Calculated properties

crystal & symmetry & system & experimental value & method & remark & ionization potential [eV] \\
\hline
SrF2 & - & (111) film, about 10 Å thick & - & HSE06 hybrid DFT & - & 9.25 \\
ordered InTe$_{0.5}$Se$_{0.5}$ & R3m & nanosheet, 2 layers & - & PBE+D3(BJ) & doubtful & 5.07 \\
α-PbO2-type TiO$_{2}$(001) slab & - & 9.9 Å film & TiO2 (P42/mnm): ionisation energy = 7.36 eV (single crystal, (001) face, photoelectron spectroscopy) & GGA-PBE & - & 6.99 \\
GeSi$_{2}$(100) slab & C2/m & 5.8 Å film, hydrogen-capped & - & HSE06 hybrid DFT & - & 5.30 \\
CdSb$_{2}$(100) slab & Pna2$_{1}$ & 17.0 Å film & - & r2SCAN meta-GGA & - & 4.64 \\
WMoSe4 & Pmmn & sheet, 1 layer & - & HSE06+D3(BJ)-ATM & - & 5.58 \\
AlSb(110) slab & - & 4.4 Å film & ionisation energy = 5.15 eV (single crystal, (110) face, photoelectric threshold) & DFT-LDA & - & 5.36 \\
GaAlAsBi(11$\bar{2}$0) slab & R3m & 12.6 Å film & - & PBE+D4 & - & 4.36 \\
Ga$_{2}$BSbAs$_{2}$(11$\bar{2}$0) slab & P3m1 & 9.7 Å film & - & HSEsol & - & 5.24 \\
Na3SbS4 & I-43m & (001) surface, 14.2 Å film & - & r2SCAN meta-GGA & - & 6.48 \\
corundum-type Ga$_{2}$O$_{3}$(0001) slab & - & 4.5 Å film & - & DFT-LDA & - & 6.57 \\
GaTlSeTe & R3m & nanosheet, 1 layer & - & r2SCAN+D3(BJ) & doubtful & 5.27 \\
AlN(001) slab & Fm$\bar{3}$m & 10.1 Å film & AlN (P63mc): ionisation energy = 9.5 eV (air-exposed epitaxial film, unchanged after sputter and anneal, synchrotron ARUPS) & r2SCAN meta-GGA & - & 4.95 \\
HgTe(10$\bar{1}$0) slab & P3$_{2}$21 & 11.0 Å film & HgTe (F-43m): ionisation energy = 5.5 eV (photoelectric threshold) & GGA-PBE & - & 5.12 \\
ordered AlTe$_{0.5}$Se$_{0.5}$ & R3m & nanosheet, 2 layers & - & vdW-DF-cx & - & 5.42 \\
AlNbO4 & Pbcn & (010) surface, 16.9 Å film & - & r2SCAN+D3(BJ) & - & 7.08 \\
Ge$_{3}$C(11$\bar{2}$0) slab & R3m & 3.7 Å film & - & GGA-PBE & - & 4.57 \\
SnLi$_{2}$N$_{2}$(11$\bar{2}$0) slab & P$\bar{3}$m1 & 4.9 Å film & - & GGA-PBEsol & - & 4.31 \\
BiGeSbTe4 & - & isolated sheet & - & DFT-LDA & doubtful & 5.26 \\
GaS & - & nanosheet & - & r2SCAN meta-GGA & - & 6.55 \\
BaCeO3 & Pnma & (001) surface, 6.2 Å film & - & r2SCAN meta-GGA & - & 5.03 \\
3R-GaSe & - & nanosheet, 1 layer & GaSe (P-6m2): ionisation energy = 5.4 eV (ultraviolet photoemission in ultrahigh vacuum) & r2SCAN+D3(BJ) & - & 6.06 \\
ordered In$_{0.5}$Ga$_{0.5}$N(010) slab & Cm & 6.8 Å film & - & GGA-PBE & - & 5.49 \\
ZnSiCS & - & slab model of the (11$\bar{2}$0) surface, about 8 Å thick (on the ordered crystal's own axes) & - & GGA-PBE & - & 4.80 \\